Task: estimate the MS2 result for AlInBP₃ in P3m1.
Answer: electron effective mass 0.25 m_0

Task: estimate the r2SCAN result for rhombohedral TiBaO₃.
Answer: wavenumber of the lowest-lying optical phonon at the Brillouin zone centre (negative if imaginary) 171.1 1/cm, κ_l,avg (300 K) 7.114 W m⁻¹ K⁻¹, 300 K lattice thermal conductivity (LTC) transverse to the c axis 7.316 W m⁻¹ K⁻¹, κ_L along the c axis at room temperature 6.710 W m⁻¹ K⁻¹ and directionally averaged lattice thermal conductivity at room temperature without isotope scattering 7.144 W m⁻¹ K⁻¹
In experiments on TiBaO3 (P4mm), the thermal conductivity is 6.2 W/(m K) (300 K), the thermal conductivity is 5 W/(m K) (single crystal, in the basal plane, 300 K, steady state) and the thermal conductivity is 2.7 W/(m K) (single crystal, along c, 295 K, scanning thermal microscopy).

Task: estimate the PBEsol result for Sr₄N₂Se in Cmcm (remark: doubtful).
Answer: average electronic part of the relative permittivity 7.475 and static refractive index n(0) averaged over directions 2.734

Q: What does PBEsol give for Ta2MoAlN2 in P4/nmm?
A: The volume is 12.1 Å3/atom.

Task: estimate the B3LYP result for AlCsSe₃ in Cc (under biaxial strain of +1.6% in the (001) plane).
Answer: theoretical E_g^dir 3.182 eV

Q: What does PBEsol+DMFT give for Zn₃Cu₂O₅ in R3m (in the unit cell of Cd₂Zn₃O₅)?
A: The largest persistent d-electron local moment in the paramagnet is 0.967 μB and the largest instantaneous d-shell moment m_inst is 0.986 μB.

Task: estimate the PBEsol result for Mo₃RuC₂N₂ in P3̄m1.
Answer: electronic DOS in a window of about ±0.2 eV centered on the Fermi energy 0.395 states/eV per atom, Hill shear modulus 242.0 GPa, Young's modulus (Voigt–Reuss–Hill average) 598.1 GPa, c11 643.1 GPa, c12 212.1 GPa and c13 214.8 GPa

Q: What does PBEsol+D3 give for Sr2PbO4-type SnCd₂O₄ (remark: without LO-TO splitting)?
A: The maximum zone-center phonon frequency (no LO-TO splitting) is 587 1/cm.

Q: What does vdW-DF3-opt1 give for Zn₃Hg₂MgTe₆ in P3m1 (remark: doubtful: the gap is so narrow that the bands may be inverted)?
A: The electron effective mass is 0.03 m_0.

Q: What does PBEsol give for ZrNiAuAl in P-3m1 (remark: without LO-TO splitting)?
A: The maximum zone-center phonon frequency (no LO-TO splitting) is 326 1/cm.

Task: estimate the HSE06 result for Y6LuScO2 in Fm-3m.
Answer: volume 23.7 Å3/atom

Q: What does PBEsol give for Au₂LaGeSi in I4mm?
A: The c33 is 178.4 GPa, the c44 is 63.04 GPa, the ν_H is 0.307, the polycrystalline P-wave velocity is 4.094 km/s, the polycrystalline shear wave velocity is 2.161 km/s and the θ_D^el is 266.4 K.

Task: estimate the HSE06 result for PdNiTi₄ in Cmmm.
Answer: bulk modulus K 156 GPa

Task: estimate the HSE06 result for chalcopyrite AlAgTe₂.
Answer: E_f -0.50 eV atom⁻¹

Task: estimate the LDA result for ordered Rb₂S₀.₅Se₀.₅ in P4/mmm (under biaxial strain of -0.5% in the (001) plane).
Answer: theoretical E_g^dir 1.631 eV

Task: estimate the HSE06 result for Ni₂Sc₂Ge in Immm ((010)-plane biaxial strain: +3%, cell clamped out of plane).
Answer: electronic DOS in a window of about ±0.2 eV centered on the Fermi energy 0.447 states/eV per atom, strain-induced change in total energy 23.60 meV per atom and direction-averaged in-plane stress σ_ip (positive for tension) 7.543 GPa